Computed values

TiSe in P6₃/mmc, -0.5% uniaxial strain along [0001]
functional: PET-OMAD-S (machine-learned potential)
cell volume per atom: 16.5 Å³ per atom
expt.: unstrained TiSe (P63/mmc): volume = 17.06 Å³/atom (diffraction)

K₂NaCaF₆ in Fm-3m, at 6 GPa
functional: vdW-DF2
cell volume per atom: 15.5 Å³ per atom

Cs2KRbO4Cl2 in Cm
functional: PBEsol+D3(BJ)
remark: doubtful: it includes the strain energy of another functional's geometry
formation enthalpy: -1.36 eV atom⁻¹

Rb2MgSiSe4 in I-42m, on the lattice of Rb2MgSiS4
functional: PBEsol
minimum optical phonon frequency ω_min at the Γ point (imaginary modes negative): 69.69 cm^-1

Hf₂ZrSe₄Te₂ in P3m1
functional: rVV10
minimum optical phonon frequency ω_min at the Γ point (imaginary modes negative): 17.72 cm^-1

Hf₄RhAg in P4/mmm
functional: LDA
cell volume per atom: 18.5 Å³ per atom

YCo₂NiB in P4/mmm
functional: PET-OMat-S (machine-learned potential)
B_0: 157 GPa

LaH2Br in R-3m
functional: PET-MAD-S 1.6+D3(BJ) (machine-learned potential)
cell volume per atom: 18.5 Å³ per atom